Zr9C4O2 (space group P-3c1, trigonal) by r2SCAN -> atomic volume 15 Å3/atom
AgAl31O48 (space group R3) by r2SCAN -> atomic volume 9 Å3/atom
ZnIn2GeN4 (space group Pc) by r2SCAN -> atomic volume 13 Å3/atom
perovskite LaWN3 by r2SCAN -> atomic volume 13 Å3/atom
CuV2O6 (space group Pbcn) by r2SCAN -> atomic volume 10 Å3/atom
La3SnN (space group Pm-3m, cubic) by r2SCAN -> atomic volume 27 Å3/atom
HgSb2O6 (space group P-31m) by r2SCAN+rVV10 -> atomic volume 13 Å3/atom
ZrC53 (space group F-43m, cubic) by r2SCAN -> atomic volume 6 Å3/atom
CdGe11Se12 (space group Pmc21, orthorhombic) by r2SCAN+rVV10 -> atomic volume 24 Å3/atom
CuGeO3 (space group P-1, triclinic) by r2SCAN+U+rVV10 -> atomic volume 11 Å3/atom; vs observed: CuGeO3 (Pmma): volume = 11.98 Å³/atom (diffraction)
antiperovskite La3AlN by r2SCAN -> atomic volume 26 Å3/atom
Cu2Zn3SiS6 (space group P31m) by HSE06 -> atomic volume 19 Å3/atom
SrLa9Al2N8 (space group P4mm) by r2SCAN -> atomic volume 20 Å3/atom
RbTlTi2O5 (space group C2/m, monoclinic) by r2SCAN -> atomic volume 16 Å3/atom
Na3SbO (space group P21, monoclinic) by r2SCAN+rVV10 -> atomic volume 21 Å3/atom
Sc2B3C (space group Imm2, orthorhombic) by r2SCAN -> atomic volume 9 Å3/atom
Pd2AuAs6 (space group Pca21, orthorhombic) by r2SCAN -> atomic volume 19 Å3/atom
Hf3GeO2(AsO4)4 (space group Cm, monoclinic) by r2SCAN -> atomic volume 13 Å3/atom
CmSi62P (space group R3m) by r2SCAN -> atomic volume 20 Å3/atom
Sb4Te (space group R-3m, rhombohedral) by r2SCAN+D4 -> atomic volume 31 Å3/atom
Ba2CeIrO6 (space group Fm-3m) by r2SCAN+U -> atomic volume 15 Å3/atom
ordered SrSmGa0.75Al0.25O4 (space group Cm, monoclinic) by rev-vdW-DF2 -> atomic volume 13 Å3/atom
W2ReGa (space group P4/nmm, tetragonal) by r2SCAN -> atomic volume 15 Å3/atom
FrPaS3 (space group Pm-3m, cubic) by r2SCAN+rVV10 -> atomic volume 30 Å3/atom
orthorhombic Ni2Si by r2SCAN -> atomic volume 11 Å3/atom; vs observed: volume = 10.92 Å³/atom (diffraction)
Ho2Co2Al (space group Immm, orthorhombic) by r2SCAN -> atomic volume 18 Å3/atom
NiAs2O6 (space group P42/mnm, tetragonal) by HSE06 -> atomic volume 9 Å3/atom
Cu2CdSiSe2S2 (space group C2, monoclinic) by r2SCAN+rVV10 -> atomic volume 20 Å3/atom
NiPt (space group Fd-3m, cubic) by r2SCAN -> atomic volume 13 Å3/atom
Y4O4(O2)F2 (space group C2/m) by r2SCAN -> atomic volume 13 Å3/atom
Zn3Ga24N27H2 (space group R3m, rhombohedral) by r2SCAN -> atomic volume 11 Å3/atom
Cu24As7PoS31I (space group Cm, monoclinic) by r2SCANh -> atomic volume 19 Å3/atom